Calculated properties

TiO₂ [Ama2] (on the lattice of GeO2) was studied in DFT-r2SCAN, where its mean distance to the nearest neighbour equals 1.801 Å and its mean distance from the Ti site to its 4 nearest neighbours equals 1.803 Å.

2H-NbS₂ was studied in r2SCAN+D3(BJ), where its mean distance to the nearest neighbour equals 2.470 Å, its lattice constant a equals 3.331 Å and its shortest distance from Nb to another atom equals 2.470 Å. Measurements on it find a = 3.31, c = 11.89 Å (2H, diffraction).

Sc₂Cu₂Al₂InSn [Cmmm] (+2.25% biaxial strain in the (100) plane, other dimensions held) was studied in DFT-r2SCAN, where its mean distance to the nearest neighbour equals 2.922 Å, its shortest distance from Sc to its first shell of neighbours equals 2.957 Å and its longest distance from Sc to its first shell of neighbours equals 3.005 Å.

Mo₂Si [P3̄1m] (+1.5% biaxial strain in the (0001) plane, other dimensions held) was studied in DFT-r2SCAN, where its mean distance to the nearest neighbour equals 2.416 Å, its shortest distance from Si to its first shell of neighbours equals 2.490 Å and its longest distance from Si to its first shell of neighbours equals 2.515 Å.

Within DFT-PBEsol, MnRu₄Si₃ [I4/mmm] (on the lattice of MnRu4Ge3) is found to have a mean distance to the nearest neighbour of 2.548 Å and a mean distance from the Si site to its first shell of neighbours of 2.712 Å.

Within r2SCAN+D3(BJ), sudovikovite (PtSe₂) (+5.4% shear strain between [1-100] and [11-20]) is found to have a mean distance to the nearest neighbour of 2.494 Å, a shortest distance from Se to its first shell of neighbours of 2.494 Å and a longest distance from Se to its first shell of neighbours of 2.536 Å.

IrRu6 [R-3m] (on the lattice of IrCo6) was studied in DFT-r2SCAN, where its mean distance to the nearest neighbour equals 2.512 Å and its mean distance from the Ru site to its 12 nearest neighbours equals 2.540 Å.

Within DFT-HSE06, CdZn₂HgS₄ [I4̄] (on the lattice of CdZn2HgSe4) is found to have a mean distance to the nearest neighbour of 2.520 Å and a mean distance from the S site to its 4 nearest neighbours of 2.569 Å.

Within DFT-PBEsol, CoPd₂ [Cmcm] (spins up-down-up-down) is found to have a mean distance to the nearest neighbour of 2.607 Å.

Within r2SCAN+D3(BJ), TaSn2S2Se4 [C2/m] (+2.25% shear strain between [010] and [100]) is found to have a mean distance to the nearest neighbour of 2.575 Å, a shortest distance from S to its first shell of neighbours of 2.553 Å and a longest distance from S to its first shell of neighbours of 2.610 Å.

Within DFT-r2SCAN, Ca₂Pd₃AgGa₄ [P4̄m2] (+1% biaxial strain in the (001) plane, other dimensions held) is found to have a mean distance to the nearest neighbour of 2.682 Å, a shortest distance from Ga to its first shell of neighbours of 2.514 Å and a longest distance from Ga to its first shell of neighbours of 2.588 Å.

Hf3ZrS4Se4 [P-3m1] (on the lattice of Hf3TiS4Se4) was studied in r2SCAN+D3(BJ), where its mean distance to the nearest neighbour equals 2.592 Å and its mean distance from the Zr site to its 6 nearest neighbours equals 2.657 Å.

Cu₂HgSnS₃Te [Cm] (+1.8% shear strain between [001] and [010]) was studied in DFT-PBEsol, where its mean distance to the nearest neighbour equals 2.372 Å, its shortest distance from S to its first shell of neighbours equals 2.258 Å and its longest distance from S to its first shell of neighbours equals 2.595 Å.

Within DFT-r2SCAN, BaZr₄O₉ [Pmmn] (on the lattice of BaTi4O9) is found to have a mean distance to the nearest neighbour of 2.025 Å and a mean distance from the Zr site to its 6 nearest neighbours of 2.095 Å.

Au₂AgCu₂Sn₂ [C2/m] (on the lattice of Au2AgCu2Ga2) was studied in DFT-r2SCAN, where its mean distance to the nearest neighbour equals 2.621 Å and its mean distance from the Sn site to its 13 nearest neighbours equals 2.842 Å.

Nb₂PtAl₃ [P6₃/mmc] (on the lattice of Nb2NiAl3) was studied in DFT-r2SCAN, where its mean distance to the nearest neighbour equals 2.570 Å and its mean distance from the Pt site to its 6 nearest neighbours equals 2.473 Å.

TiP-type HfAs (+3% biaxial strain in the (0001) plane, other dimensions held) was studied in DFT-r2SCAN, where its mean distance to the nearest neighbour equals 2.725 Å, its shortest distance from As to its first shell of neighbours equals 2.694 Å and its longest distance from As to its first shell of neighbours equals 2.815 Å.

Within r2SCAN+rVV10, AlBNP [C2/m] (on the lattice of GaBNP) is found to have a mean distance to the nearest neighbour of 1.652 Å and a mean distance from the Al site to its 2 nearest neighbours of 1.852 Å.

Within DFT-PBEsol, HoIn₂O₄Cl [P4/mmm] (on the lattice of HoBi2O4Cl) is found to have a mean distance to the nearest neighbour of 2.308 Å and a mean distance from the In site to its 4 nearest neighbours of 2.102 Å.

MnPb₄ [Fmmm] (on the lattice of MnSn4) was studied in DFT-PBEsol, where its mean distance to the nearest neighbour equals 2.717 Å and its mean distance from the Pb site to its 8 nearest neighbours equals 3.002 Å.

Within r2SCAN+D3(BJ), NbSn₂PtSe₈ [P2/m] (on the lattice of NbSn2PtS8) is found to have a mean distance to the nearest neighbour of 2.547 Å and a mean distance from the Se site to its 3 nearest neighbours of 2.595 Å.

Ta₂B [I4/mcm] (+3% uniaxial strain along [100], other dimensions held) was studied in DFT-r2SCAN, where its mean distance to the nearest neighbour equals 2.473 Å, its shortest distance from Ta to its first shell of neighbours equals 2.491 Å and its longest distance from Ta to its first shell of neighbours equals 3.148 Å.

Ni₃Te₄ [R3̄m] (on the lattice of Ni3Se4) was studied in r2SCAN+rVV10, where its mean distance to the nearest neighbour equals 2.396 Å and its mean distance from the Te site to its 3 nearest neighbours equals 2.417 Å.

Within DFT-HSE06, hexagonal La₂O₃ [P3̄m1] (+3% shear strain between [1-100] and [0001]) is found to have a mean distance to the nearest neighbour of 2.426 Å, a shortest distance from O to its first shell of neighbours of 2.358 Å and a longest distance from O to its first shell of neighbours of 2.784 Å.